Computed values

## Al<sub>2</sub>LuO<sub>6</sub>Y (R32, no. 155)
r2SCAN results
lattice constant a: 5.244 angstrom
unit cell dimension c: 12.58 angstrom
ρ: 6.880 g/cm^3
average nearest-neighbor distance: 1.951 angstrom
minimum distance from Al to its nearest neighbors: 1.882 angstrom
longest Al–X distance (X = first-shell neighbor): 1.889 angstrom

## C<sub>2</sub>NbTa (P4/mmm, no. 123), at 5 GPa
r2SCAN results
lattice constant a: 3.148 angstrom
unit cell dimension c: 4.451 angstrom
ρ: 11.21 g/cm^3
average nearest-neighbor distance: 2.226 angstrom
minimum distance from C to its nearest neighbors: 2.226 angstrom
longest C–X distance (X = first-shell neighbor): 2.226 angstrom

## Ca<sub>2</sub>O<sub>6</sub>SnZr (Fm-3m, no. 225), at 20 GPa
PBEsol results
lattice constant a: 7.855 angstrom
ρ: 5.291 g/cm^3
average nearest-neighbor distance: 2.119 angstrom
minimum distance from Zr to its nearest neighbors: 1.977 angstrom
longest Zr–X distance (X = first-shell neighbor): 1.977 angstrom
relative volume change: -9.274 %

## antiperovskite Co<sub>3</sub>NZn, NM calculation
PBE results
lattice constant a: 3.718 angstrom
ρ: 8.280 g/cm^3
average nearest-neighbor distance: 2.013 angstrom
experimental value: Co3NZn (Pm-3m): a = 3.764 Å

## TiBiFe2O6 (R3), -2.4% uniaxial strain along [0001]
PBEsol results
lattice constant a: 5.306 angstrom
unit cell dimension c: 13.72 angstrom
ρ: 6.918 g/cm^3
average nearest-neighbor distance: 1.987 angstrom
minimum distance from Fe to its nearest neighbors: 1.954 angstrom
longest Fe–X distance (X = first-shell neighbor): 2.148 angstrom

## KNb<sub>2</sub>O<sub>6</sub>Sc (P4/mmm, no. 123), at 20 GPa
PBE results
lattice constant a: 3.893 angstrom
unit cell dimension c: 7.722 angstrom
ρ: 5.192 g/cm^3
average nearest-neighbor distance: 2.086 angstrom
minimum distance from Sc to its nearest neighbors: 2.605 angstrom
longest Sc–X distance (X = first-shell neighbor): 2.753 angstrom

## sodium cobalt nickel oxide Na2CoNiO4 (P-3m1, No. 164), ε_biax = +1.6% in the (0001) plane
PBEsol results
lattice constant a: 2.961 angstrom
unit cell dimension c: 10.28 angstrom
ρ: 4.843 g/cm^3
average nearest-neighbor distance: 2.055 angstrom
minimum distance from O to its nearest neighbors: 1.946 angstrom
longest O–X distance (X = first-shell neighbor): 1.968 angstrom

## Nb2VN3 (P-6m2), at 4 GPa
LDA results
lattice constant a: 2.847 angstrom
unit cell dimension c: 8.266 angstrom
ρ: 7.979 g/cm^3
average nearest-neighbor distance: 2.128 angstrom

## BaO<sub>4</sub>RuSr (I4mm, no. 107), under biaxial strain of -1.5% in the (001) plane
PBEsol results
lattice constant a: 3.827 angstrom
unit cell dimension c: 13.20 angstrom
ρ: 6.698 g/cm^3
average nearest-neighbor distance: 2.152 angstrom
minimum distance from Sr to its nearest neighbors: 2.585 angstrom
longest Sr–X distance (X = first-shell neighbor): 2.711 angstrom

## α-PbO2-type tin dioxide (Pbcn, no. 60), under biaxial strain of -2% in the (010) plane
PBEsol results
lattice constant a: 4.653 angstrom
cell parameter along the b axis: 5.878 angstrom
unit cell dimension c: 5.149 angstrom
ρ: 7.109 g/cm^3
average nearest-neighbor distance: 2.032 angstrom
minimum distance from O to its nearest neighbors: 2.032 angstrom
experimental value: SnO2 (Pbcn): a = 4.714, b = 5.727, c = 5.214 Å (powder, X-ray diffraction, on the paper's own axes); unstrained SnO2 (P42/mnm): density = 6.95 g/cm³ (298 K)

## HfGeO4 (Cmmm)
PBEsol results
lattice constant a: 6.535 angstrom
cell parameter along the b axis: 6.652 angstrom
unit cell dimension c: 3.050 angstrom
ρ: 7.894 g/cm^3
average nearest-neighbor distance: 1.942 angstrom
minimum distance from O to its nearest neighbors: 1.897 angstrom

## AlBNP (P3m1, no. 156), under biaxial strain of +1% in the (0001) plane
PBE results
lattice constant a: 3.205 angstrom
unit cell dimension c: 5.316 angstrom
ρ: 2.906 g/cm^3
average nearest-neighbor distance: 1.784 angstrom
minimum distance from P to its nearest neighbors: 1.998 angstrom
longest P–X distance (X = first-shell neighbor): 1.998 angstrom

## GaAlNAs (R3m), +0.5% uniaxial strain along [0001]
PBE results
lattice constant a: 3.544 angstrom
unit cell dimension c: 18.34 angstrom
ρ: 4.635 g/cm^3
average nearest-neighbor distance: 2.113 angstrom
minimum distance from Ga to its nearest neighbors: 2.002 angstrom
longest Ga–X distance (X = first-shell neighbor): 2.002 angstrom

## In<sub>2</sub>STe (Fmmm, no. 69), ε_[001] = -0.8%, uniaxial
r2SCAN results
lattice constant a: 6.993 angstrom
cell parameter along the b axis: 11.78 angstrom
unit cell dimension c: 11.67 angstrom
ρ: 5.380 g/cm^3
average nearest-neighbor distance: 2.830 angstrom
minimum distance from S to its nearest neighbors: 2.504 angstrom

## MgO<sub>4</sub>Zn<sub>3</sub> (P3m1, no. 156)
PBEsol results
lattice constant a: 3.251 angstrom
unit cell dimension c: 20.73 angstrom
ρ: 4.978 g/cm^3
average nearest-neighbor distance: 1.973 angstrom
minimum distance from Zn to its nearest neighbors: 1.974 angstrom
longest Zn–X distance (X = first-shell neighbor): 1.986 angstrom

## CuAu-ordered AlGaN2 (P-4m2)
PBE results
lattice constant a: 3.170 angstrom
unit cell dimension c: 4.466 angstrom
ρ: 4.615 g/cm^3
average nearest-neighbor distance: 1.924 angstrom

## Hf5ZrN6 (P-6m2), -1% biaxial strain in the (0001) plane
r2SCAN results
lattice constant a: 3.111 angstrom
unit cell dimension c: 16.35 angstrom
ρ: 12.94 g/cm^3
average nearest-neighbor distance: 2.249 angstrom
minimum distance from N to its nearest neighbors: 2.240 angstrom
longest N–X distance (X = first-shell neighbor): 2.280 angstrom

## Zn2Hg2S2TeSe (Pm)
PBE results
lattice constant a: 6.907 angstrom
cell parameter along the b axis: 4.223 angstrom
unit cell dimension c: 7.321 angstrom
ρ: 6.242 g/cm^3
average nearest-neighbor distance: 2.469 angstrom
cell angle beta (conventional cell): 90.04 degrees

## C<sub>2</sub>SiZr (P6<sub>3</sub>mc, no. 186), under biaxial strain of +3% in the (0001) plane
PBEsol results
lattice constant a: 3.384 angstrom
unit cell dimension c: 11.05 angstrom
ρ: 4.343 g/cm^3
average nearest-neighbor distance: 1.988 angstrom
minimum distance from Si to its nearest neighbors: 1.893 angstrom
longest Si–X distance (X = first-shell neighbor): 2.031 angstrom

## Ge<sub>2</sub>Mn<sub>3</sub>Pr<sub>2</sub> (Pmma, no. 51)
PBE results
lattice constant a: 8.959 angstrom
cell parameter along the b axis: 4.141 angstrom
unit cell dimension c: 7.521 angstrom

## N<sub>3</sub>NbTa<sub>2</sub> (P-6, no. 174), under biaxial strain of -0.5% in the (0001) plane
PBEsol results
lattice constant a: 5.161 angstrom
unit cell dimension c: 2.903 angstrom
ρ: 12.32 g/cm^3
average nearest-neighbor distance: 2.069 angstrom
minimum distance from Ta to its nearest neighbors: 2.027 angstrom
longest Ta–X distance (X = first-shell neighbor): 2.146 angstrom

## Se<sub>4</sub>SnTi (P3m1, no. 156)
PBE+D3(BJ) results
lattice constant a: 3.677 angstrom
unit cell dimension c: 12.05 angstrom
ρ: 5.676 g/cm^3
average nearest-neighbor distance: 2.636 angstrom
minimum distance from Ti to its nearest neighbors: 2.582 angstrom
longest Ti–X distance (X = first-shell neighbor): 2.591 angstrom

## Zr2CN (R-3m)
PBEsol results
lattice constant a: 3.264 angstrom
unit cell dimension c: 16.00 angstrom
ρ: 7.036 g/cm^3
average nearest-neighbor distance: 2.305 angstrom
minimum distance from N to its nearest neighbors: 2.314 angstrom
longest N–X distance (X = first-shell neighbor): 2.314 angstrom

## Br<sub>2</sub>Cr<sub>2</sub>IP (Pmm2, no. 25), FM
rev-vdW-DF2 results
lattice constant a: 3.658 angstrom
cell parameter along the b axis: 5.363 angstrom
unit cell dimension c: 7.466 angstrom
ρ: 4.780 g/cm^3
average nearest-neighbor distance: 2.492 angstrom

## Al<sub>2</sub>CuPd (P-3m1, no. 164)
PBEsol results
lattice constant a: 3.736 angstrom
unit cell dimension c: 5.202 angstrom
ρ: 5.915 g/cm^3
average nearest-neighbor distance: 2.507 angstrom

## GeO<sub>8</sub>Si<sub>2</sub>Sn (P3, no. 143), at 8 GPa
r2SCAN results
lattice constant a: 4.870 angstrom
unit cell dimension c: 9.126 angstrom
ρ: 3.326 g/cm^3
average nearest-neighbor distance: 1.658 angstrom
minimum distance from Sn to its nearest neighbors: 1.878 angstrom
longest Sn–X distance (X = first-shell neighbor): 1.920 angstrom

## Si3GeN4SeO (P1), P1 order with 46% unlike pairs
PBEsol results
lattice constant a: 4.894 angstrom
cell parameter along the b axis: 5.532 angstrom
unit cell dimension c: 5.558 angstrom
ρ: 3.916 g/cm^3
average nearest-neighbor distance: 1.770 angstrom

## FeNiPdPt (R3m, no. 160), under biaxial strain of -1% in the (10-10) plane
PBEsol results
lattice constant a: 2.680 angstrom
unit cell dimension c: 25.21 angstrom
ρ: 13.34 g/cm^3
average nearest-neighbor distance: 2.506 angstrom
minimum distance from Pt to its nearest neighbors: 2.617 angstrom
longest Pt–X distance (X = first-shell neighbor): 2.814 angstrom

## LuNi<sub>4</sub>Sn (F-43m, no. 216)
PBEsol results
lattice constant a: 6.892 angstrom
ρ: 10.72 g/cm^3
average nearest-neighbor distance: 2.574 angstrom
minimum distance from Ni to its nearest neighbors: 2.432 angstrom
longest Ni–X distance (X = first-shell neighbor): 2.441 angstrom
experimental value: a = 6.981 Å (diffraction)

## CHfN<sub>2</sub>Nb<sub>2</sub> (P3m1, no. 156)
LDA results
lattice constant a: 3.130 angstrom
unit cell dimension c: 7.641 angstrom
ρ: 10.36 g/cm^3
average nearest-neighbor distance: 2.199 angstrom
minimum distance from C to its nearest neighbors: 2.199 angstrom
longest C–X distance (X = first-shell neighbor): 2.235 angstrom

## Mo<sub>2</sub>NbS<sub>8</sub>Ti (P3m1, no. 156), ε_[1-100] = -2%, uniaxial
PBE+D3(BJ) results
lattice constant a: 3.178 angstrom
unit cell dimension c: 23.86 angstrom
ρ: 4.629 g/cm^3
average nearest-neighbor distance: 2.405 angstrom
minimum distance from Ti to its nearest neighbors: 2.390 angstrom
longest Ti–X distance (X = first-shell neighbor): 2.405 angstrom

## GeSi (Imm2, no. 44)
PBEsol results
lattice constant a: 3.938 angstrom
cell parameter along the b axis: 11.78 angstrom
unit cell dimension c: 5.549 angstrom
ρ: 3.899 g/cm^3
average nearest-neighbor distance: 2.378 angstrom
minimum distance from Ge to its nearest neighbors: 2.407 angstrom